Be12V (I4/mmm) by PET-OMat-S (machine-learned potential) → volume 8.3 Å³ per atom
trigonal LuYO3 (P3m1), -3% isotropic strain within the (0001) plane by DFT (PBE) → volume 13.1 Å³ per atom
tetragonal NbTaC2 (P4/mmm) by r2SCAN meta-GGA → volume 11.2 Å³ per atom
monoclinic Mo2WNbS8 (Cm), uniaxial strain ε = +2.4% along [010] by GFN1-xTB (tight binding) → volume 17.2 Å³ per atom
cubic gallium antimonide by DFT (PBE) → volume 30.0 Å³ per atom
HfVO4 (P-4m2) by MACE-MPA-0 (machine-learned potential) → volume 10.5 Å³ per atom
wurtzite gallium phosphide (P63mc), uniaxial strain ε = +0.8% along [11-20] by CHGNet 0.3.0 (machine-learned potential) → volume 20.8 Å³ per atom; vs measured: unstrained GaP (F-43m): volume = 20.24 Å³/atom (diffraction)
wurtzite gallium nitride (P63mc) by PET-OMat-S+D3(BJ) (machine-learned potential) → volume 11.5 Å³ per atom; vs measured: volume = 11.52 Å³/atom (diffraction)
tetragonal GdB2C2 (P4/mbm) by PBE+U → volume 10.6 Å³ per atom
Cd2HgZnS4 (P3m1) by DFT (PBE) → volume 24.8 Å³ per atom
Cr3Ga (Pm-3n) by r2SCAN meta-GGA → volume 11.8 Å³ per atom; vs measured: volume = 12.58 Å³/atom (diffraction)
CuPt-ordered InGaSb2 (R3m), at 6 GPa by DFT (PBE) → volume 29.5 Å³ per atom
ZrTi3O8 (P-4m2), -2.4% biaxial strain in the (001) plane by PET-MAD-S 1.6+D3(BJ) (machine-learned potential) → volume 11.8 Å³ per atom
hexagonal Zn3Cs2N2Se (P6/mmm), pressure: 4.5 GPa by DFT (PBE) → volume 26.4 Å³ per atom
orthorhombic AuTe2Cl (Cmcm) by DFT (PBE) → volume 28.3 Å³ per atom; vs measured: volume = 26.16 Å³/atom (diffraction)
zinc-blende cadmium telluride (F-43m) by MACE-MPA-0 (machine-learned potential) → volume 36.8 Å³ per atom; vs measured: volume = 34.01 Å³/atom (diffraction)
rhombohedral AuSbAsCl (R3m) by DFT (PBEsol) → volume 23.6 Å³ per atom
monoclinic Ni8PtMn3 (C2/m) by MACE-MPA-0 (machine-learned potential) → volume 11.9 Å³ per atom
tetragonal In2PAs (P-4m2) by PBEsol+D3 → volume 26.8 Å³ per atom
tetragonal GeSb2Se4 (I-4m2) by DFT (PBEsol) → volume 25.4 Å³ per atom
minium (lead(II,IV) oxide), uniaxial strain ε = +2% along [100] by DFT (PBEsol) → volume 18.5 Å³ per atom; vs measured: unstrained Pb3O4 (P42/mbc): volume = 18.20 Å³/atom (293 K, diffraction)
Hf2ZrV (Imm2), -1% biaxial strain in the (001) plane by PET-OMat-S (machine-learned potential) → volume 20.4 Å³ per atom
rhombohedral GaIn3P4 (R3m), uniaxial strain ε = +2% along [0001] by DFT (PBE) → volume 25.3 Å³ per atom
Sc2AgCuCl8 (P-4), +1.5% biaxial strain in the (110) plane by SevenNet-l3i5 (machine-learned potential) → volume 30.7 Å³ per atom